Simulation summary

Calculations on ordered Sn₀.₂Si₀.₈C (space group P3m1, No. 156) with MACE-MPA-0 (machine-learned potential) yield a volume of 11.6 Å^3/atom. Calculations on CrB₂ (space group P6₃/mmc, No. 194) with MACE-MPA-0 (machine-learned potential) yield a volume of 7.8 Å^3/atom. As measured, CrB2 (P6/mmm) has a volume of 7.82 Å³/atom (diffraction). Calculations on ordered In₀.₅Al₀.₅Te (space group R3̄m, No. 166) (-1.2% [112̄0] uniaxial strain) with PBEsol yield a volume of 27.9 Å^3/atom. With GFN1-xTB (tight binding), we obtain for ordered Ga₀.₅Al₀.₅P (space group Pmn2₁, No. 31) ((001) plane strained biaxially by +3%) a volume of 22.5 Å^3/atom. Calculations on CaAl₂HfO₆ (space group P4/mmm, No. 123) with PBE yield a volume of 10.0 Å^3/atom. With MACE-MPA-0 (machine-learned potential), we obtain for InGaNSb (space group R3m) (+0.8% biaxial strain in the (0001) plane) a volume of 22.5 Å^3/atom. With PBEsol, we obtain for ordered InAs₀.₅P₀.₅ (space group P4̄m2, No. 115) a volume of 21.0 Å^3/atom. Calculations on MnSiCl₆ (space group R3, No. 146) with rev-vdW-DF2 yield a volume of 22.7 Å^3/atom.